Sc4C2SbAs (P-6m2, #187) / PBEsol / minimum optical phonon frequency ω_min at the Γ point (imaginary modes negative): 68.46 cm^-1
TaMo3 (Fm-3m, #225) / r2SCAN+SOC / volume per atom: 16.1 Å^3/atom
HfRh2Cu (P4/mmm) / vdW-DF3-opt1 / average DOS within approximately ±0.2 eV of the Fermi level: 0.861 states/eV per atom / mean carrier speed at the Fermi energy: 2.969 10⁵ m/s
cristobalite-type PNO (I212121, #24) / HSEsol / computed direct gap E_g,dir: 7.165 eV
AuCuSi (F-43m, #216) / HISS+SOC / computed bandgap energy: 0.00 eV
Ba3LaO4 (C2/m, #12), -4.5% biaxial strain in the (001) plane / HISS / computed bandgap energy: 0.00 eV
ScGaAlN3 (Imm2, #44) / HSE06 / computed bandgap energy: 2.97 eV
ZnSi3 (P-6m2, #187) / PET-OMAD-S (machine-learned potential) / volume per atom: 14.3 Å^3/atom
Sn4STe3 (C2/m) / MS1 (remark: doubtful: it includes the strain energy of another functional's geometry) / formation enthalpy: -0.24 eV atom⁻¹
D022 VPd3 (I4/mmm) / HISS / computed bandgap energy: 0.00 eV
B2 VRu (Pm-3m), +3% biaxial strain in the (110) plane / r2SCAN+rVV10 / volume per atom: 13.7 Å^3/atom; vs experiment: unstrained VRu (Pm-3m): volume = 13.50 Å³/atom (diffraction)
rhombohedral Al4C3 (R-3m, #166) / PBEsol0 / computed bandgap energy: 2.85 eV; vs experiment: band gap = 2.0 eV (approximate value)
Cd4Hg2STe5 (P3m1), -2% biaxial strain in the (0001) plane / PET-OMAD-S (machine-learned potential) / E(ε) − E(0): 5.730 meV per atom / average in-plane stress (σ_xx + σ_yy)/2 (tensile > 0): -1.436 GPa
YTaO4 (P4/nbm, #125) / r²SCAN / computed direct gap E_g,dir: 4.814 eV; vs experiment: YTaO4 (C2/c): band gap = 5.0 eV (transmittance)
AlGaSe5 (I-4, #82) / TM (remark: doubtful) / m_h* (harmonic average over directions): 0.568 m_0
EuNi3 (R-3m, #166) / PBEsol / magnetic moment per atom: 1.57 Bohr magnetons per atom
MoPb2 (I4/mcm, #140) / r²SCAN / computed bandgap energy: 0.00 eV
Ba5P4 (Cmce) / r²SCAN (remark: without LO-TO splitting) / highest-frequency Γ mode without LO–TO splitting: 366 cm^-1
Bi3SbO2Te4 (Cm, #8), on the lattice of Bi3SbO2Se4 / GW (G₀W₀@r2SCAN) / computed bandgap energy: 0.89 eV
AgCuSc2S4 (I-42m, #121) / r²SCAN / theoretical density: 3.619 g cm⁻³ / mean distance to the closest neighbouring atom: 2.378 Å / cell length a: 5.763 Å / cell parameter along the c axis: 10.76 Å / mean Sc–neighbor distance (4 nearest neighbors): 2.455 Å
Li2AgBiCl6 (R3, #146) / r²SCAN / cell length a: 6.673 Å / cell parameter along the c axis: 18.06 Å / theoretical density: 3.888 g cm⁻³ / mean distance to the closest neighbouring atom: 2.552 Å
BaSrF2 (C2/m, #12) / rev-vdW-DF2 / average DOS within approximately ±0.4 eV of the Fermi level: 0.377 states/eV per atom
NbIrRhPt (Pmmm, #47) / r²SCAN / electron-phonon coupling strength λ: 0.379 / electron mean free path (EMFP) at 300 K: 7.952 nm
MnNiCu (I4mm, #107) / MACE-MPA-0 (machine-learned potential) / formation enthalpy: -0.01 eV atom⁻¹
Hf2Sn (Cmmm), -1% biaxial strain in the (100) plane / PET-OMat-S (machine-learned potential) / E(ε) − E(0): 1.254 meV per atom / average in-plane stress (σ_xx + σ_yy)/2 (tensile > 0): -0.864 GPa
RbKSb2S4 (C2), +0.8% biaxial strain in the (001) plane / PBEsol / volume per atom: 30.8 Å^3/atom
Al6P2AsSb3 (P3m1, #156), +1.5% biaxial strain in the (11-20) plane / PET-OMAD-S (machine-learned potential) (remark: without LO-TO splitting) / highest-frequency Γ mode without LO–TO splitting: 403 cm^-1
Li2MgCdAs2 (P-4m2, #115) / HSE06 / cell length a: 4.402 Å / cell parameter along the c axis: 6.214 Å / theoretical density: 4.143 g cm⁻³ / mean distance to the closest neighbouring atom: 2.685 Å / mean Cd–neighbor distance (4 nearest neighbors): 2.723 Å
MgCdZn2Te4 (P-42m, #111) / PBEsol / minimum optical phonon frequency ω_min at the Γ point (imaginary modes negative): 41.73 cm^-1
TiIrAl (P-62m, #189) / optB86b-vdW / volume per atom: 15.1 Å^3/atom
YZr3Al8 (R3m) / MACE-MPA-0 (machine-learned potential) / shear modulus (VRH average): 77.58 GPa / Young's modulus (Voigt–Reuss–Hill average): 191.8 GPa / C11: 224.7 GPa / C12: 70.07 GPa / C13: 68.54 GPa / C33: 225.9 GPa
Yb4Ag3PtSb4 (P-43m, #215) / PET-OMat-S (machine-learned potential) / volume per atom: 24.8 Å^3/atom